Experiment gives CsI3 (Pnma) a formation enthalpy of -361.9 kJ/mol (298.15 K, National Bureau of Standards evaluation of measurements). Within vdW-DF, CsI3 (space group I4/mmm) is found to have a formation energy per atom of -1.16 eV per atom.

Within PBE+D3(BJ), WMo3Te8 (space group Pm) (+2% uniaxial strain along [010]) is found to have an a-axis length of 6.279 angstrom, a lattice parameter b of 3.545 angstrom, a unit-cell edge length c of 13.25 angstrom, a crystallographic density D_x of 8.407 g/cm³, an average nearest-neighbor distance of 2.738 angstrom and a smallest first-neighbour distance of molybdenum of 2.702 angstrom.

In₃P₂As (space group P3m1) (+0.75% equibiaxial strain in (0001)) was studied in GW (G0W0 from PBE), where its calculated energy band gap equals 0.81 eV.

Within DFT-LDA, ScZr₃Si₄ (space group Imm2) (+2% equibiaxial strain in (001)) is found to have a calculated energy band gap of 0.00 eV.

Within SevenNet-l3i5+D3(BJ) (machine-learned potential), LaLiH₂F₂ (space group R3m) is found to have a volume per atom of 12.4 Å^3/atom.

Ba₂HfPbO₆ (space group I4/m) was studied in SevenNet-l3i5 (machine-learned potential), where its bulk elastic modulus equals 134 GPa.

Within HSE06@PBE, KAu3S2 (space group C2/m) (-2.25% biaxial strain in the (001) plane) is found to have a calculated smallest direct gap of 1.948 eV.

Within DFT (PBE), H₄CoO₂BrCl (space group Cm) (spin polarisation off) is found to have an a-axis length of 7.824 angstrom, a unit-cell edge length c of 3.598 angstrom, a crystallographic density D_x of 3.022 g/cm³ and an average nearest-neighbor distance of 1.400 angstrom.

As measured, InS (Pnnm) has a band gap of 1.9 eV (single crystal, 300 K, optical measurements). InS (indium monosulfide) (space group P-6m2) was studied in PBE0@PBE, where its calculated energy band gap equals 2.15 eV.

Within DFT (PBE), a freestanding sheet of WMoTe₄ is found to have an average in-plane Young's modulus Y_2D of 82.04 N/m.

Measurements on unstrained InPS4 (tetragonal, I-4) find a = 5.59 Å and a density of 3.16 g/cm³. InPS4 (space group I-4) (-3% uniaxial strain along [001]) was studied in DFT (PBEsol), where its a-axis length equals 5.722 angstrom, its unit-cell edge length c equals 8.688 angstrom, its crystallographic density D_x equals 3.200 g/cm³, its average nearest-neighbor distance equals 2.128 angstrom, its smallest first-neighbour distance of phosphorus equals 2.055 angstrom and its distance from phosphorus to the furthest atom in its first coordination sphere equals 2.055 angstrom.

Experiment gives BP (F-43m) a smallest direct gap of 4.25 eV (film, photo- and electroreflectance). Within PBE0@PBE, BP (space group R-3m) is found to have a calculated smallest direct gap of 3.954 eV.

Within r²SCAN+rVV10, WNb₃STe₇ (space group Pm) is found to have a calculated energy band gap of 0.00 eV.

ZrGeN₂ (space group P4/mmm) was studied in MACE-MPA-0 (machine-learned potential), where its volume per atom equals 12.3 Å^3/atom.

Within PBE0, K2BaSi4 (space group Ima2) (+2.4% uniaxial strain along [010]) is found to have a calculated smallest direct gap of 2.465 eV.

Experiment gives CsI (Pm-3m) an electron mass of 0.96 m_e (CsCl type, polaron mass). Within SCAN, CsCl-type cesium iodide is found to have an electron band mass of 0.30 m₀.

When MnV (Pm-3m) is measured, the volume is 12.19 Å³/atom (diffraction). Within DFT-LDA, MnV (space group Pm-3m) is found to have a volume per atom of 11.1 Å^3/atom.

Within DFT (PBEsol), 2H-aluminum phosphide (lattice fixed to that of GaP) is found to have a hole effective mass m_h* harmonically averaged over directions of 0.439 m₀.

Within r2SCAN meta-GGA, AuAg12In3 (space group Pmmm) (+0.8% uniaxial strain along [010]) is found to have a volume per atom of 18.2 Å^3/atom.

Within r2SCAN meta-GGA, a freestanding sheet of W₃Se₅Te (remark: doubtful) is found to have an EA of 3.50 eV.

Sc2Ge2Se5 (space group P-3m1) was studied in rev-vdW-DF2, where its hole effective mass m_h* harmonically averaged over directions equals 0.707 m₀.

Ba₂ZrTiO₆ (space group P4mm) was studied in rigid-ion Morse (force field), where its volume per atom equals 13.9 Å^3/atom.

Within r2SCAN meta-GGA, TaNbP2 (space group P-6m2) (at 4 GPa) is found to have a lowest zone-centre optic mode frequency (negative when imaginary) of 191.3 cm^-1.

MgSe2O5 (space group C2/c) was studied in DFT (PBEsol), where its bulk elastic modulus equals 48 GPa.